Compound, Symmetry, Case, Functional, Remark, Result, measured
hafnium titanium vanadium nitride Hf2Ti3VN6, "P-3m1, #164", -, BEEF-vdW, -, V/N 10.2 Å^3/atom, -
B3AlNSb3, "R3m, #160", -, GGA-PBEsol, -, V/N 16.7 Å^3/atom, -
cesium magnesium copper selenide CsMgCuSe2, "Cmme, #67", -, r2SCAN+SOC, -, V/N 29.0 Å^3/atom, -
Al3PAs2, "I-4m2, #119", +0.8% isotropic strain within the (110) plane, GFN1-xTB (tight binding), without LO-TO splitting, ω_max(Γ) 398 cm⁻¹, -
Al3B4N7, "R3m, #160", -, sX-LDA, -, calculated minimum direct band gap 5.175 eV, -
intermetallic ZnTl2, "I4/mcm, #140", -, HSE12s+SOC, -, average DOS within approximately ±0.2 eV of the Fermi level 0.357 states/eV per atom, -
half-Heusler TiPdGe, -, -, r2SCAN0, -, V/N 16.9 Å^3/atom, "TiPdGe (P-62m): volume = 15.52 Å³/atom (293 K, diffraction)"
Ca3MgO, Pm-3m, on the lattice of Ba3MgO, WC, -, average DOS within approximately ±0.2 eV of the Fermi level 0.595 states/eV per atom, -